We ran HSEsol on strontium hydride (SrH₂) in #225 and found that its magnetic moment is 0.00 μB/atom.

When MnCr₂I₆ in #58 is calculated with r²SCAN+U+rVV10 (remark: the magnetic order is undecided), the largest site-resolved magnetic moment is 4.56 μB, the magnetization is 0.11 T and the energy gain of the FM state over the most stable alternative spin configuration is -1 meV per magnetic atom.

Experimentally, LaHfO2N (Pnma) has a band gap of 3.35 eV. When lanthanum hafnium oxynitride (LaHfO₂N) in #46 is calculated with HSE06, the calculated energy band gap is 3.54 eV.

When MnCrBr₄ in #43 is calculated with a test of r²SCAN+U+rVV10's magnetic order (no splitting calculated), the average altermagnetic spin splitting (HSE06) is 0.000 eV.

In the lab, ThNF (R-3m) shows a band gap of 3.0 eV (approximate experimental value). We ran HSE06 on thorium nitride fluoride (ThNF) in #186 and found that its calculated minimum direct band gap is 3.32 eV, its ρ_calc is 9.28 g/cm³ and its formation energy with respect to competing phases is 51 meV per atom.

We ran PBE on Li₆BaSnO₆ in #166 and found that its average volume per atom is 10.6 A^3/atom.

When AcIBr₂ in #11 is calculated with HSE06, the calculated minimum direct band gap is 4.35 eV.

In the lab, K2ZnO2 (Ibam) shows a density of 3.36 g/cm³ (orthorhombic). When K2ZnO2 in Ibam is calculated with r2SCAN, the ρ_calc is 3.49 g/cm³, the formation energy with respect to competing phases is -18 meV per atom and the E_coh per atom is 3.25 eV/atom.